Computed values

- Zn2SnTe2Se2 (P2): HISS+SOC volume per atom 28.7 Å^3/atom
- TaWSi2C4 (P3m1): PET-OMAD-S (machine-learned potential) volume per atom 11.9 Å^3/atom
- calcium metastannate (CaSnO3) (R3c): rigid-ion Morse (force field) volume per atom 12.6 Å^3/atom; vs expt.: CaSnO3 (Pm-3m): volume = 10.97 Å³/atom (diffraction)
- EuSn2 (P-3m1): HISS (remark: doubtful: it relaxed to a cell whose proportions differ from the given one's by over 8%) volume per atom 32.0 Å^3/atom
- dilanthanum trisulfide (La2S3) (P-3m1): DFT (PBEsol) volume per atom 25.6 Å^3/atom; vs expt.: La2S3 (Pnma): volume = 25.78 Å³/atom (diffraction)
- lonsdaleite elemental silicon, biaxially strained by -2% in the (11-20) plane: CAM-B3LYP volume per atom 19.5 Å^3/atom; vs expt.: unstrained Si (Fd-3m): volume = 20.02 Å³/atom (diffraction)
- MgPt2In (Fm-3m): mBEEF volume per atom 16.2 Å^3/atom
- Se4O9 (R-3), -3% biaxial strain in the (0001) plane: HSE06+D3(BJ) volume per atom 11.7 Å^3/atom
- WPd3 (I4/mmm): HSE06 hybrid DFT volume per atom 14.6 Å^3/atom
- AgGeSeS2 (C2/m), biaxially strained by -1.5% in the (001) plane: r²SCAN+D3(BJ) volume per atom 22.7 Å^3/atom
- Cd6Te5Se (P31m): DFT (PBEsol) volume per atom 33.1 Å^3/atom
- YRuAl (P-62m): TM volume per atom 18.6 Å^3/atom